Crystal, Space group, Case, experiment, Theory, Remark, Result
tetragonal GeSb2Se4, I-4m2, at a pressure of 0.5 GPa, -, PBE, -, volume 27 Å³/atom
trigonal CGe4Si3, P3m1, -, -, r²SCAN, -, density of states within about 0.2 eV of the Fermi level 0.056 states/eV per atom
monoclinic InMg2O6V, Cc, -, -, PET-OMat-S (machine-learned potential), -, volume 12 Å³/atom
cubic CdMg3O4, Pm-3m, ε_biax = -1% in the (001) plane, -, PET-OMat-S (machine-learned potential), -, volume 11 Å³/atom
tetragonal AuCo3La2Si4, P-4m2, -, -, PBE, doubtful: it includes the strain energy of another functional's geometry, formation energy -0.6 eV/atom
Hf5C5O2, C2/m, on the lattice of Hf5N5O2, -, PBEsol, -, density of states within about 0.4 eV of the Fermi level 0.227 states/eV per atom
rutile titania, P42/mnm, strained +1.5% in shear between [001] and [100], "unstrained TiO2 (anatase, I41/amd): electron mass 1 m_e (approximate)", GFN1-xTB (tight binding), -, electron effective mass 1.15 m_e
trigonal Al3As2Sb, P3m1, -, -, r²SCAN, -, elastic constant C33 138.8 GPa; elastic constant C44 34.85 GPa; Poisson's ratio (Hill average) 0.254; Vickers hardness (empirical estimate) 6.001 GPa; longitudinal speed of sound in a polycrystal 5.554 km/s; transverse speed of sound in a polycrystal 3.191 km/s
Ca2TiSiO6, P4/mmm, -1.5% uniaxial strain along [001], -, rigid-ion Morse (force field), -, "energy relative to the unstrained cell 1.453 meV/atom; uniaxial stress, positive in tension -3.001 GPa"
cubic AgLi7O4, P-43m, in the NaLi7O4 lattice, -, PBE, -, lowest optical phonon at the zone centre (negative if imaginary) -61.10 cm⁻¹; mean electronic relative permittivity 3.562; long-wavelength refractive index (mean over directions) 1.887; birefringence (extraordinary less ordinary index) 0.000
orthorhombic GeS, Pnma, -1% uniaxial strain along [010], unstrained GeS (Pnma): band gap 1.6 eV, LDA, -, calculated band gap 1.0 eV
NbMo2N3, P-3m1, -, -, PET-MAD-S 1.6 (machine-learned potential), -, formation energy -0.7 eV/atom
trigonal Hg2S2SeZn, P3m1, in the Cd2ZnS2Se lattice, -, PBE, -, mean distance to the nearest neighbour 2.499 Å; mean distance from the Hg site to its 4 nearest neighbours 2.590 Å
tausonite (STO), -, -1.5% uniaxial strain parallel to [111], "SrTiO3 (Pm-3m): electron mass 1.8 mₑ (roughly, a density-of-states mass, at light doping, below 9 K, from the electronic specific heat, on Nb-doped single crystals)", PBEsol, -, electron effective mass 0.54 m_e
rhombohedral Ge2PbSn, R3m, +1% uniaxial strain parallel to [0001], -, PBE, -, mean transverse strain -0.212 %
zincblende cadmium sulphide, F-43m, +3% uniaxial strain parallel to [001], "unstrained CdS (sphalerite, F-43m): band gap 2.4 eV", GW (G0W0@PBE), -, calculated band gap 1.9 eV
rhombohedral GaInSSe, R3m, "under biaxial strain of +1.6% in the (0001) plane, other dimensions fixed", -, PBE+D3, -, "energy relative to the unstrained cell 4.249 meV/atom; mean in-plane stress, positive in tension 1.585 GPa"
1T-palladium diselenide, -, -, -, LDA, -, density of states within about 0.2 eV of the Fermi level 0.427 states/eV per atom; energy relative to the Pbca structure -40.81 meV/atom
SnO2, P42/nmc, -, SnO2 (P42/mnm): band gap 3.6 eV (n-type), HSE06, -, calculated smallest direct gap 2.641 eV
trigonal bismuth monotelluride (BiTe), P-3m1, ε_biax = -2% in the (0001) plane, -, GFN1-xTB (tight binding), -, "energy relative to the unstrained cell 3.954 meV/atom; mean in-plane stress, positive in tension -1.023 GPa"
orthorhombic Ge2Ni2Pt4Si, Amm2, -, -, PET-OMat-S (machine-learned potential), -, bulk modulus 172 GPa
Hf3NbS8, P2/m, +3% uniaxial strain along [010], -, r²SCAN+D3(BJ), -, volume 22 Å³/atom
SSeZr, -, isolated sheet, -, PBE, -, electron affinity 5.2 eV
tetragonal Hf3N4Zr, I4/mmm, ε_biax = -1.2% in the (110) plane, -, PBEsol, -, density of states within about 0.2 eV of the Fermi level 0.297 states/eV per atom
orthorhombic Ge2Hf3Si2Zr, Pmm2, -, -, r²SCAN, -, density of states within about 0.2 eV of the Fermi level 0.371 states/eV per atom
cubic KTO, -, -, "density 7.022 g/cm³ (cubic perovskite, calculated from crystal structure), a = 3.989 Å (cubic perovskite)", PBEsol, -, density 7.022 g/cm³; mean distance to the nearest neighbour 2.159 Å; lattice constant a 3.987 Å; mean distance from the K site to its 6 nearest neighbours 2.819 Å
rhombohedral Al3BiO6, R3, -, -, SevenNet-0 (machine-learned potential), -, shear modulus (Hill average) 83.93 GPa; Young's modulus (Hill average) 214.2 GPa; elastic constant C11 318.1 GPa; elastic constant C12 129.6 GPa; elastic constant C13 75.27 GPa; elastic constant C33 257.5 GPa
In3P2Sb, I-4m2, -, -, PBE, -, lowest optical phonon at the zone centre (negative if imaginary) 43.71 cm⁻¹
rhombohedral GaInS3, R3c, -, -, revPBE, -, formation energy -0.5 eV/atom
hexagonal Ga2SeTe, P-6m2, "ordered, space group P-6m2, 30% unlike pairs", -, PET-MAD-S 1.6+D3(BJ) (machine-learned potential), -, volume 27 Å³/atom
hexagonal ferrous sulfide (FeS), P63/mmc, -, FeS (P-62c): volume 15.10 Å³/atom (diffraction), revTPSS, -, volume 12 Å³/atom
B1 vanadium monocarbide, -, -, volume 9.14 Å³/atom (diffraction), LDA, -, volume 9 Å³/atom